DFT results

cubic Mg2Ge; PET-OMAD-S (machine-learned potential); shear modulus (Hill average): 35.30 GPa; Young's modulus (Hill average): 85.24 GPa; elastic constant C11: 95.55 GPa; elastic constant C12: 25.04 GPa; elastic constant C44: 35.34 GPa; Poisson's ratio (Hill average): 0.207 [observed: shear modulus = 46.8 GPa (Voigt average from measured stiffnesses), C11 = 118 GPa (single crystal, 298 K, adiabatic), C12 = 23 GPa, C44 = 47 GPa (single crystal, 298 K, adiabatic)]
PtZrS4, 2D slab, in-plane uniaxial ε = -2%, ⊥ shortest lattice translation; DFT-LDA; ionization potential: 5.94 eV
NbTaVC3 in I4mm; DFT-LDA; energy of formation: -0.58 eV per atom
rock salt CdTe in Fm-3m; DFT-LDA; density of states within about 0.2 eV of the Fermi level: 0.455 states/eV per atom; mean Fermi velocity: 5.900 10⁵ m/s
CoNi5O6 in P-3m1, +2.4% biaxial strain in the (0001) plane, other dimensions held; AM05; net moment: 0.08 μB per atom
SnNiLa2O6 in P21/c, +1.5% biaxial strain in (001), no Poisson relaxation; GGA-PBE; net moment: 0.20 μB per atom
BiSrO2I in Cmcm, -0.5% equibiaxial strain in (010); GGA-PBE; volume: 23.9 Å³ per atom [observed: unstrained BiSrO2I (Cmcm): volume = 22.80 Å³/atom (diffraction)]
InAlO3 in R-3c; SevenNet-l3i5 (machine-learned potential); shear modulus (Hill average): 60.91 GPa; Young's modulus (Hill average): 163.3 GPa; elastic constant C11: 290.0 GPa; elastic constant C12: 224.1 GPa; elastic constant C13: 69.58 GPa; elastic constant C33: 270.8 GPa